Calculated properties

When In-site Zn (site 1 of 2) in Pd12In3Sn (#123) (1 in 6) is calculated with SG4, the ΔE_sub is 0.7 eV.
When Se-site As (next to 1 Cd and 3 Zn) in Cd3Zn2S2Se3 (#8) (1 in 9) is calculated with GGA-PBEsol (remark: doubtful: the moment doesn't fit the electron count, so bands are partly filled on this k-mesh), the net spin magnetization integrated over the cell is 0.545 μB and the largest single-site spin moment (m_max) is 0.090 μB.
When the (100) surface of SnTe3 (P4/nmm) (4.4 Å film) is calculated with r2SCAN meta-GGA (remark: doubtful), the work function φ is 4.0 eV.
When Mg substituting for Be in BeCdSe2 (Pmn21) (1 in 8) is calculated with r²SCAN+D3(BJ)-ATM, the ΔE_sub is -1.1 eV.
When a neutral Te-on-Se antisite defect (site 2 of 2) in Pt3TeSSe4 (#143) (27-atom cell, from the pure elements) is calculated with HSE06 hybrid DFT (remark: doubtful: it includes the strain energy of another functional's geometry), the ΔEf is 0.0 eV.
We ran HSE06 hybrid DFT on a (100) slab of Fr2MgF4 (#139) (8.4 Å film) and found that its average nearest-neighbour interatomic distance is 2.267 Å, its film thickness measured between the outermost atomic centers is 6.861 Å and its shortest nearest-neighbor distance is 1.907 Å.
When a (11-20) slab of PdAuIn (#166) (8.8 Å film) is calculated with HSEsol+SOC, the work function φ is 4.5 eV.
We ran HSE06 hybrid DFT on Cl-site O in K3YCl6 (#148) (1 in 24) and found that its calculated largest gap near EF is 3.417 eV, its calculated E_gap (HOMO-LUMO) is 3.417 eV, its net spin magnetization integrated over the cell is 1 μB and its largest single-site spin moment (m_max) is 0.877 μB.
We ran GGA-PBEsol on the neutral Al self-interstitial in Y4Al4O11 (#6) (38-atom cell) and found that its net spin magnetization integrated over the cell is 1 μB and its largest single-site spin moment (m_max) is 0.068 μB.
We ran OFR2 on Te-site P in V3Te2 (#139) (1 in 10) (remark: doubtful: it includes the strain energy of another functional's geometry) and found that its ΔE_sub is -0.4 eV.
We ran r2SCAN meta-GGA on a film with its surfaces parallel to the (11-20) planes of ScPdSi (about 11 Å thick (on the ordered crystal's own axes), with Ag for the outermost Pd) and found that its DOS within ~0.2 eV of EF is 0.537 states/eV per atom.
When the (100) surface of CdSnWO6 (P42nm) (4.8 Å film) is calculated with HSE06 hybrid DFT, the calculated minimum direct band gap is 4.250 eV.
We ran r2SCAN meta-GGA on O-site As (next to 1 W) in wolframite-type magnesium wolframate (#13) (1 in 16) and found that its ΔE_sub is 7.7 eV.
We ran GGA-PBEsol on CrB-type HfAl (#63) and found that its heat of formation is -0.4 eV atom⁻¹. Measurements on it find a formation enthalpy of -79.79 kJ/mol (direct synthesis calorimetry).
We ran r2SCAN meta-GGA on Nb3CoRu2Si3 (#38) and found that its V/N is 14 Å^3/atom.
We ran GGA-PBEsol on a neutral Li interstitial in CsLiZrF6 (P312) (27-atom cell, from the pure elements) and found that its ΔEf is 0.7 eV.
We ran r2SCAN meta-GGA on a (110) slab of TiCrIrZn (#216) (10.7 Å film) (remark: doubtful) and found that its work function φ is 4.6 eV.
When MgSe2 (#58) is calculated with HSE06 hybrid DFT, the calculated largest gap near EF is 2.013 eV and the calculated E_gap (HOMO-LUMO) is 2.013 eV.
When In2SnGeTe4 (#10) is calculated with rev-vdW-DF2, the compression modulus is 41 GPa.
We ran r2SCAN meta-GGA on a neutral Cu vacancy in CuIn2Se3Cl (P1) (35-atom cell, from the pure elements) and found that its ΔEf is 1.0 eV.
When a (100) slab of Sc3SnO (#127) (6.2 Å film) is calculated with r2SCAN meta-GGA, the DOS within ~0.2 eV of EF is 0.862 states/eV per atom.
When a (11-20) slab of Co3Zn (#166) (5.0 Å film) is calculated with HISS, the work function φ is 4.1 eV.
We ran HSE06 hybrid DFT on In3GaPAs3 (P1) and found that its calculated largest gap near EF is 0.613 eV and its calculated E_gap (HOMO-LUMO) is 0.613 eV.
We ran r2SCAN meta-GGA on Y8Ni4AlGa3 (#139) and found that its heat of formation is -0.5 eV atom⁻¹.
When a (111) slab of Ti6Al2C (#225) (9.4 Å film) is calculated with BEEF-vdW, the DOS within ~0.2 eV of EF is 1.251 states/eV per atom, the spin polarization around the Fermi energy is 18.93 % and the largest single-site spin moment (m_max) is 0.478 μB.
When TaNb2 (I4/mmm) is calculated with rev-vdW-DF2, the DOS within ~0.2 eV of EF is 1.471 states/eV per atom and the average Fermi velocity is 4.582 10⁵ m/s.
We ran GGA-PBEsol on a film with its surfaces parallel to the (110) planes of Sn3AsTe2 (about 12 Å thick (on the ordered crystal's own axes), with Ti for the outermost Sn) (remark: doubtful) and found that its DOS within ~0.2 eV of EF is 0.627 states/eV per atom.
When a neutral Ni vacancy in Pd3Ni (#123) (32-atom cell, Pd-rich) is calculated with r2SCAN meta-GGA, the ΔEf is 1.0 eV.
We ran GGA-PBEsol on a (100) slab of SrZnAsF (#129) (6.1 Å film) and found that its electron affinity χ is 3.0 eV.
We ran EAM (force field) on the (010) surface of AgAl3 (Pmmn) (8.0 Å film) and found that its E_surf is 1.0 J/m².
When Pt2PdNi6 (#136) is calculated with r2SCAN meta-GGA, the DOS within ~0.4 eV of EF is 1.042 states/eV per atom, the spin polarization around the Fermi energy is -69.38 % and the largest single-site spin moment (m_max) is 0.901 μB.
When Be2HgZnSe4 (#8) is calculated with HSE06 hybrid DFT, the a-axis lattice constant is 13.15 Å, the cell length b is 3.897 Å, the lattice parameter c is 6.779 Å, the density is 5.818 g/cm³, the average nearest-neighbour interatomic distance is 2.311 Å and the ∠(a, c) of the conventional cell is 99.76 °.